DFT (PBE) run on Ba1 Pd2 in Fd3̄m, cubic, on the lattice of CaPd2 finished: softest optical mode frequency at q = 0 (negative if unstable) = 91.37 cm⁻¹
DFT (PBEsol) run on rock-salt hafnium carbide in Fm3̄m, cubic, +0.5% biaxial strain in the (001) plane finished: crystal density = 12.86 g/cm^3, nearest-neighbor distance averaged over all atoms = 2.298 Å, smallest first-neighbour distance of hafnium = 2.298 Å, longest Hf–neighbour distance in the first coordination sphere = 2.314 Å, ε⊥ (normal to the (001) plane) = -0.197 % [measured: unstrained HfC (cubic, Fm-3m): density 12.76 g/cm³ (theoretical (fully dense))]
DFT (PBE) run on Ge3 Mo1 Si5 W3 in P4mm, tetragonal, +1.2% biaxial strain in the (001) plane finished: calculated bandgap = 0.00 eV
DFT (PBEsol) run on C2 N2 Nb3 Ta1 in Pmm2, orthorhombic, +1% biaxial strain in the (001) plane finished: N(E) within ~0.2 eV of EF = 0.544 states/eV per atom, E_strained − E_unstrained = 4.745 meV/atom, avg. in-plane stress (+ = tension) = 7.026 GPa
DFT (PBE) run on B2 N1 P1 in P4̄m2, tetragonal, at 2 GPa (remark: without LO-TO splitting) finished: ω_max(Γ) = 904 cm⁻¹
DFT-LDA run on Ba2 O6 Ti1 Zr1 in P4mm, tetragonal, started as P4mm finished: calculated bandgap = 2.26 eV [measured: Ba2 O6 Ti1 Zr1 (alloy, Pm-3m): band gap 3.3 eV (diffuse reflectance)]
DFT (PBEsol) run on ZrNi2 in Fd-3m, at 1.5 GPa finished: lattice parameter along the a axis = 6.857 Å, crystal density = 8.597 g/cm^3, nearest-neighbor distance averaged over all atoms = 2.564 Å, smallest first-neighbour distance of zirconium = 2.843 Å, longest Zr–neighbour distance in the first coordination sphere = 2.969 Å, volumetric strain = -0.736 % [measured: ZrNi2 (C15, Fd-3m) at ambient pressure: a = 6.902 Å (X-ray diffraction)]
DFT (PBEsol) run on Al1 Co2 Cr1 in Fm3̄m, cubic finished: avg. Fermi velocity vF = 1.201 10⁵ m/s, spin polarization near the Fermi level = 99.02 %, largest atomic spin magnetic moment = 1.401 μB
DFT (r2SCAN) run on zinc-blende SiGe in F-43m finished: calculated smallest direct gap = 1.735 eV
DFT (PBE) run on Li2 O4 Pb1 Ti1 in I4̄m2, tetragonal finished: hole effective mass mh* harmonically averaged over directions = 0.713 m_e
DFT (r2SCAN) run on O3 Ru1 Ti1 in R3c, rhombohedral, +2% uniaxial strain along [0001], other dimensions held finished: nearest-neighbor distance averaged over all atoms = 1.973 Å, smallest first-neighbour distance of titanium = 1.949 Å, longest Ti–neighbour distance in the first coordination sphere = 2.129 Å
DFT (PBEsol) run on TlGaBi2 in P4/mmm finished: crystal density = 10.39 g/cm^3, nearest-neighbor distance averaged over all atoms = 3.332 Å, lattice parameter along the a axis = 4.712 Å, cell length c = 4.980 Å, mean Ga-site bond distance (CN = 12) = 3.396 Å
DFT (PBEsol) run on Bi2 Sb2 Se3 Te3, freestanding sheet finished: lattice parameter along the a axis = 4.163 Å, length of lattice vector b = 7.217 Å, nearest-neighbor distance averaged over all atoms = 2.911 Å, geometric thickness (center to center of the outermost atoms) = 7.303 Å
DFT (PBEsol) run on N1 Se1 Ta1 in P2₁/c, monoclinic finished: atomic volume = 14.3 Å3/atom
MACE-MPA-0 (machine-learned potential) run on Au1 Cs6 Cu1 O2 in P6̄m2, hexagonal, -0.5% biaxial strain in the (0001) plane finished: atomic volume = 39.1 Å3/atom
DFT (PBE) run on Pb2HgSe3 in P-3m1 (remark: doubtful: the gap is so narrow that the bands may be crossed or inverted) finished: calculated smallest direct gap = 0.495 eV
non-SCC DFTB (tight binding) run on alpha-cristobalite SiO2 in P41212, at 4 GPa finished: atomic volume = 10.9 Å3/atom [measured: SiO2 (P41212) at ambient pressure: volume 14.27 Å³/atom (diffraction)]
DFT (PBE) run on P1 Sn2 in I4₁/amd, tetragonal, +2.25% biaxial strain in the (001) plane finished: N(E) within ~0.2 eV of EF = 0.416 states/eV per atom, E_strained − E_unstrained = 8.425 meV/atom, avg. in-plane stress (+ = tension) = 2.255 GPa
DFT (PBEsol) run on Hf3 Se7 Te1 Zr1, freestanding sheet (remark: doubtful) finished: N(E) within ~0.2 eV of EF = 0.114 states/eV per atom
DFT (PBEsol) run on Co1 Li6 Mn1 N4 in I222, orthorhombic, -1.5% biaxial strain in the (001) plane (remark: doubtful) finished: longest Li–neighbour distance in the first coordination sphere = 2.456 Å, ε⊥ (normal to the (001) plane) = 0.280 %
hybrid DFT (HSE06) run on Pb2ZrTiO6 in P4mm finished: calculated bandgap = 2.96 eV
DFT (PBEsol) run on Ge3 Si5 in P3m1, trigonal finished: atomic volume = 21.1 Å3/atom
PET-MAD-S 1.6 (machine-learned potential) run on Ag4 Ga1 La2 Zn1 in R3̄m, rhombohedral finished: elastic stiffness coefficient c11 = 50.23 GPa, elastic stiffness coefficient c12 = 76.05 GPa, elastic stiffness coefficient c13 = 59.65 GPa, elastic stiffness coefficient c33 = 102.5 GPa, elastic stiffness coefficient c44 = -3.84 GPa
WC run on O6 Pb1 Sr2 Ti1 in P4/mmm, tetragonal (remark: doubtful: it includes the strain energy of another functional's geometry) finished: energy relative to the P4mm phase = 19.38 meV/atom
DFT-LDA run on Ga1 In1 S2 in P6̄m2, hexagonal finished: hole effective mass mh* harmonically averaged over directions = 0.285 m_e
DFT (PBE) run on Br1 La1 S4 Sc2 in P4/mmm, tetragonal, +4.5% shear strain between [001] and [100] finished: hole effective mass mh* harmonically averaged over directions = 0.624 m_e, E_strained − E_unstrained = 1.238 meV/atom, shear component of the stress tensor = 0.299 GPa
DFT (r2SCAN) run on Ga4AlAs2Sb3 in R3m (remark: doubtful) finished: N(E) within ~0.2 eV of EF = 0.019 states/eV per atom
DFT (PBE) run on rock-salt tantalum carbide, at 5 GPa (remark: without LO-TO splitting) finished: ω_max(Γ) = 556 cm⁻¹
LDA (VWN) run on GaAlPSb in Pmm2 (remark: doubtful: the gap is so narrow that the bands may be crossed or inverted) finished: calculated smallest direct gap = 0.221 eV
EAM (force field) run on Co1 Fe1 Pd1 in Imm2, orthorhombic finished: GH = 50.32 GPa, aggregate Young's modulus Y (VRH) = 137.6 GPa, Poisson's ratio (Voigt–Reuss–Hill average) = 0.367, longitudinal sound speed in the polycrystalline material = 4.976 km/s, S-wave velocity of the polycrystalline material = 2.281 km/s, elastic-constant Debye temperature TD = 328.4 K
PET-OMAD-S (machine-learned potential) run on Cd2 S3 Se1 Zn2 in P3m1, trigonal, -3% biaxial strain in the (0001) plane finished: E_strained − E_unstrained = 14.61 meV/atom, avg. in-plane stress (+ = tension) = -3.521 GPa
DFT (PBE) run on CuFeSe2 in P3m1, +0.75% biaxial strain in the (0001) plane finished: lattice parameter along the a axis = 3.935 Å, cell length c = 6.487 Å, crystal density = 5.294 g/cm^3, nearest-neighbor distance averaged over all atoms = 2.384 Å, smallest first-neighbour distance of selenium = 2.345 Å, longest Se–neighbour distance in the first coordination sphere = 2.444 Å [measured: unstrained CuFeSe2 (eskebornite, Pm-3m): density 5.35 g/cm³ (directly measured)]